Formula  Space group  System  Method  Remark  Result  experiment
AsBr3Ca3  Pm-3m  -  LDA  without LO-TO splitting  highest-frequency Γ mode without LO–TO splitting 215 cm-1  -
Hg2Mg2S5Zn  R3m  (11-20) biaxial strain, ε = -0.75%  r2SCAN+rVV10  -  average volume per atom 22.9 Å^3/atom  -
La4Se3O4  Amm2  -1.6% biaxial strain in the (010) plane  PBEsol  -  average volume per atom 20.0 Å^3/atom  unstrained La4Se3O4 (Amm2): volume 21.19 Å³/atom (diffraction)
AlLaZn  C2/m  keeping the LaNiAl lattice  r2SCAN  -  mean nearest-neighbour (NN) spacing 2.684 Å; mean distance between the zinc site and the 7 closest atoms 2.787 Å  -
AsKLiNa  R3m  -  PET-OMat-S (machine-learned potential)  -  elastic modulus C44 5.71 GPa; Poisson's ratio (Hill) 0.207; longitudinal sound velocity vl (polycrystalline) 3.822 km/s; transverse acoustic velocity vT in polycrystalline form 2.322 km/s; θD from the mean sound velocity 249.3 K  -
LiPSr  R-3m  -  PBEsol  -  lowest zone-center optical phonon frequency (negative if imaginary) 53.84 cm-1; lattice thermal conductivity at 300 K, averaged over x, y and z 5.484 W m⁻¹ K⁻¹; lattice thermal conductivity perpendicular to the c axis at 300 K 6.468 W m⁻¹ K⁻¹; c-axis κ_lat at 300 K 3.516 W m⁻¹ K⁻¹; average lattice thermal conductivity of the isotopically pure crystal at 300 K 5.518 W m⁻¹ K⁻¹  -
AsLiSn  P63mc  -  SCAN  -  electronic density of states near the Fermi level (within about 0.2 eV) 0.228 states/eV per atom  -
C3Ti2V  Immm  -  HSE06  -  average volume per atom 9.5 Å^3/atom  -
Ge3SeSn2Te4  R3m  (11-20) biaxial strain, ε = -1.6%  rVV10  -  E_strain 3.539 meV per atom; average of the two in-plane principal stresses (tension taken as positive) -1.218 GPa  -
AgAsCa  F-43m  keeping the CaAgSb lattice  PBEsol  -  calculated bandgap energy 0.00 eV  -
defect stannite Ga2Se4Zn  -  -  LC-ωPBE  -  calculated bandgap energy 6.59 eV  band gap 2.44 eV (defective stannite, single crystal, 0 K, temperature-dependent optical absorption)
AuCu2Nb3Zn6  Cmmm  -  MACE-MPA-0 (machine-learned potential)  -  arithmetic mean of the Voigt and Reuss shear moduli 52.11 GPa; Hill Young's modulus EH 138.9 GPa; highest Γ-point phonon frequency of the simulation cell 217.3 cm-1; energy relative to the composition-weighted average of NbCuZn2 and NbAuZn2 in their P4/mmm forms -5.659 meV per atom; Poisson's ratio (Hill) 0.333; longitudinal sound velocity vl (polycrystalline) 4.773 km/s  -
CaClO2Sb  P21/m  (001) biaxial strain, ε = -2%  HSE06  -  calculated direct band gap 4.933 eV  -
AgLaO2  R-3m  -  PBEsol  -  average volume per atom 18.9 Å^3/atom  -
MoPt2Ru4Ta  I4/mmm  -  SevenNet-l3i5 (machine-learned potential)  -  compression modulus 267 GPa  -
ordered Mg0.5Cd0.5O  R3m  -  PBEsol  -  average volume per atom 14.0 Å^3/atom  -
AlCuNiZn  Cmm2  -  SG4  -  average volume per atom 12.1 Å^3/atom  -
ordered Sc0.625Al0.375N  P4mm  -  optB88-vdW  doubtful: it includes the strain energy of another functional's geometry  formation energy per atom -1.82 eV/atom  -
CrMoRu  Imma  -  MACE-MPA-0 (machine-learned potential)  -  compression modulus 314 GPa  -
Ca3Sr3As4P2  P-62m  -  TASK  -  calculated direct band gap 1.427 eV  -
MnRu2Sc2Sn  P-3m1  -  HSE06  -  compression modulus 135 GPa  -
Lu5O12WY  P1  -  PBEsol  -  calculated bandgap energy 2.73 eV  -
HLiTe  Ama2  -  LDA  -  average volume per atom 20.9 Å^3/atom  -
CaPbCdO2ICl  Cm  -  MS-B86bl  -  formation energy per atom -1.44 eV/atom  -
La2CrMoO8  C2  +3% uniaxial strain along [001], other dimensions held  PBEsol0  -  maximum atom-resolved spin moment 1.861 μB  -
HgK2Te2  I4/mmm  -  HSEsol  -  calculated direct band gap 2.279 eV; median photon energy of the optical transitions 5.174 eV  -
PdPt  Pmmn  -  LDA  -  electronic density of states near the Fermi level (within about 0.2 eV) 1.872 states/eV per atom; average Fermi velocity 2.820 10⁵ m/s  -
TiAl3-type InPd3  I4/mmm  (110)-plane biaxial strain: +2%, cell clamped out of plane  PBEsol  -  electronic density of states near the Fermi level (within about 0.2 eV) 0.466 states/eV per atom; average Fermi velocity 5.731 10⁵ m/s; E_strain 13.92 meV per atom; average of the two in-plane principal stresses (tension taken as positive) 6.736 GPa  -
Al2CuMo  P4/mmm  -  r2SCAN  -  lowest zone-center optical phonon frequency (negative if imaginary) 169.0 cm-1  -
Cd3HgMn2Te6  P3m1  keeping the Cd3HgZn2Te6 lattice  SevenNet-0+D3(BJ) (machine-learned potential)  without LO-TO splitting  highest-frequency Γ mode without LO–TO splitting 193 cm-1  -
AlLiS2  R-3m  -  HSE06  -  calculated bandgap energy 2.92 eV  -
B2BaCu3  P6/mmm  -  PBEsol  -  ab-plane ρ × λ 14.28 10⁻¹⁶ Ω m²; ρ0λ along c 11.49 10⁻¹⁶ Ω m²; Poisson's ratio (Hill) 0.268; longitudinal sound velocity vl (polycrystalline) 5.522 km/s; transverse acoustic velocity vT in polycrystalline form 3.107 km/s; θD from the mean sound velocity 437.3 K  -